First-principles data

stannite copper cadmium germanium selenide / r2SCAN / magnetic moment per atom 0.00 μ_B/atom
BaSrSiO4 in P-3m1 / diffusion Monte Carlo on cohesion (with LDA's fixed nodes) / DMC cohesive energy 5.98 eV per atom
lithium ditungstate (Li2W2O7) in P-1 / HSE06 / calculated minimum direct energy gap 5.17 eV; vs experiment: band gap = 4.03 eV (powder, UV-Vis diffuse reflectance)
TiPd2Al3 in P-3m1 / r2SCAN / max. atomic moment 0.92 μ_B / saturation magnetisation μ_0M_s 0.00 T / spin polarization ratio at the Fermi energy (absolute value) 0.00 % / min(E_non-FM) − EFM -38 meV per magnetic atom
Ti2Ni in I4/mmm, (103) surface plane, without spin polarization / r2SCAN / electron work function 4.20 eV
calcite-type scandium borate in R-3c / derived from r2SCAN and from diffusion Monte Carlo on cohesion (with LDA's fixed nodes) / E_coh/V (DMC) 0.698 eV/Å³
Rb2P2S6 in Immm / r2SCAN / formation energy per atom -0.82 eV per atom
Y3ZnIn2 in P-3m1 / the RPA on a reaction (on r2SCAN's orbitals) / RPA energy release (−ΔE) for the H2 uptake reaction 2.17 eV per molecule
Ba6Sc2Ga4O15 in P2/c / r2SCAN / formation energy per atom -2.88 eV per atom
Sr2SnS4 in Ama2 / a fit to the RPA's screening (on r2SCAN's bands) / screening parameter 1.24 Å⁻¹
rock salt dysprosium phosphide / r2SCAN / fully quasi-harmonic mean linear thermal expansivity at room temperature computed with r2SCAN 9.2 ppm/°C / proportion of the positive part of the thermal expansion coefficient α at room temperature cancelled by phonons with Grüneisen parameter γ < 0, from the r2SCAN functional 0.00 %
Ba2Rh3Sn5 in Ibam / r2SCAN / magnetic moment per atom 0.00 μ_B/atom
Bi14CrO24 in P1 / a test of r2SCAN's magnetic order (no splitting calculated) (remark: not an altermagnet) / mean altermagnetic spin-splitting energy calculated with the HSE06 hybrid functional 0.000 eV
Ti5Sb in C2/m, double counting: fixed, bands: r2scan, kelvin: 600 / r2SCAN+DMFT at 600 K with a fixed double counting / percentage of magnetic-ion-derived states at the poorer edge of the DMFT gap Eg, reported as 0 if Eg is zero or set by a wide band 0.00 %
Mn3ZnC in Pm-3m / r2SCAN / volume per atom 12.5 A^3/atom
Na2ZrBr6 in R-3 / r2SCAN+rVV10 / density 3.81 g/cm^3 / decomposition energy ΔEd (compound minus competing phases) -14 meV per atom / crystal binding energy relative to isolated atoms 3.60 eV per atom
C15 YIr2 / PBEsol / magnetic moment per atom 0.00 μ_B/atom
MnCo2Ga3 in P4/mmm / r2SCAN+DMFT at 600 K with a fixed double counting / percentage of magnetic-ion-derived states at the poorer edge of the DMFT gap Eg, reported as 0 if Eg is zero or set by a wide band 0.00 %
Zn2TeS in I-42d / derived from r2SCAN and from the RPA on the volume (on r2SCAN's orbitals) / relative contraction on going to the RPA -0.2 %
pyrochlore bismuth ruthenate / PBEsol+DMFT at 600 K / percentage of magnetic-ion-derived states at the poorer edge of the DMFT gap Eg, reported as 0 if Eg is zero or set by a wide band 0.00 %
Dy3GaS6 in Cmc2_1, (021) surface plane / r2SCAN+rVV10 / surface energy γ 0.78 J/m^2
magnesium tetraboride (MgB4) in Pnma / derived from r2SCAN and from diffusion Monte Carlo on cohesion (with LDA's fixed nodes) / E_coh/V (DMC) 0.591 eV/Å³
Cd2MnTe3 in I-4m2 / r2SCAN / G-modulus 14 GPa / Young's modulus (Y) 37 GPa
CsCl-type IrGa in Pm-3m, compare: structure / RPBE / volume calculated with the RPBE functional 14.53 A^3/atom / formation energy computed using the RPBE functional -0.351 eV per atom; vs experiment: volume = 13.55 Å³/atom (diffraction), formation enthalpy = -86.6 kJ/mol, or -0.4488 eV/atom (298 K, direct synthesis calorimetry)
Cu3AsS4 in Pmn21 / r2SCAN / volume per atom 18.1 A^3/atom; vs experiment: volume = 18.37 Å³/atom (diffraction)
Mn3Fe4 in I4/mmm, (105) surface / r2SCAN / surface energy γ 2.25 J/m^2
CsK2Ag3As2 in R-3m / HSE06 with spin-orbit coupling / difference between the direct and fundamental band gaps (HSE06+SOC) 0.00 eV / HSE06 band gap reduction due to spin-orbit coupling 0.08 eV
LiYS2 in R-3m / r2SCAN+rVV10, quasi-harmonic to first order / average linear CTE at room temperature (r2SCAN) 21.9 ppm/°C / Grüneisen γ (300 K, r²SCAN) 1.77 / isochoric temperature derivative of pressure at room temperature from r2SCAN 3.31 MPa/K
BiInO3 in Pna21 / AMSET (on r2SCAN's bands) / μn in the cell 6.7 cm² V⁻¹ s⁻¹ / hole mobility (μh) of the cell's absorber 2.4 cm² V⁻¹ s⁻¹
xenotime YPO4 in I41/amd, (310) surface / r2SCAN / surface energy γ 0.94 J/m^2
Mn2VGe in Fm-3m, j: 0.9, double counting: fixed, bands: r2scan, kelvin: 600 / r2SCAN+DMFT at 600 K with J = 0.9 eV and a fixed double counting / percentage of magnetic-ion-derived states at the poorer edge of the DMFT gap Eg, reported as 0 if Eg is zero or set by a wide band 0.00 %
Zr4CN3 in R-3m, (01-18) surface plane / r2SCAN / electron work function 2.38 eV